trigonal AlTiN$_{2}$ (P3m1) was studied in PET-OMat-S (machine-learned potential), where its bulk modulus B$_{0}$ equals 191 GPa.
Within PBEsol, tetragonal ZrSnSr$_{2}$O$_{6}$ (I4/m) is found to have a V/N of 13.5 Å³ per atom.
Within PBE+rVV10L, monoclinic NbFeSe$_{4}$ (Cm) (biaxially strained by +1% in the (100) plane) is found to have a total DOS at the Fermi energy of 0.323 states/eV per atom.
A sheet of bismuth sulfide (both in-plane lattice constants changed by +1.2%) was studied in PBE, where its ionization energy equals 6.50 eV.
tetragonal Pb$_{2}$STe (P4/mmm) was studied in LDA, where its calculated bandgap energy equals 0.00 eV.
beta-iron monoboride (Pnma) ((001) in-plane biaxial strain of +2%, no out-of-plane cell relaxation) was studied in r²SCAN, where its average DOS within approximately ±0.2 eV of the Fermi level equals 0.555 states/eV per atom, its spin polarisation near the Fermi level equals -46.62 % and its largest local magnetic moment (spin contribution) equals 2.193 Bohr magnetons. As measured, unstrained FeB (Pnma) has an ordered moment of 1.1 μB (for Fe, 4 K, magnetisation).
monoclinic CuIr (C2/m) was studied in PW91 (remark: doubtful: it includes the strain energy of another functional's geometry), where its formation energy per atom equals 0.48 eV per atom.
Within PBE, hexagonal Co$_{4}$ScSi (P$\bar{6}$m2) (biaxially strained by -2.4% in the (0001) plane) is found to have a strain perpendicular to the (0001) plane of 2.085 %.
cubic Ga$_{2}$PdLi (Fm$\bar{3}$m) (under 15 GPa) was studied in PBEsol, where its V/N equals 12.6 Å³ per atom. Measurements on Ga2PdLi (Fm-3m) at ambient pressure find a volume of 13.87 Å³/atom (diffraction).
Within PBEsol, a sheet of thallium iodide is found to have an ionization energy of 5.14 eV.
tetragonal MoZrK$_{2}$O$_{6}$ (P4/mmm) (under 2 GPa) was studied in SCAN, where its average DOS within approximately ±0.2 eV of the Fermi level equals 0.106 states/eV per atom.
monoclinic In$_{2}$AlScN$_{4}$ (P2/m) (biaxially strained by -1% in the (001) plane) was studied in PBE, where its lowest zone-center optical phonon frequency (negative if imaginary) equals 118.4 cm^-1 and its mean high-frequency relative permittivity equals 8.740.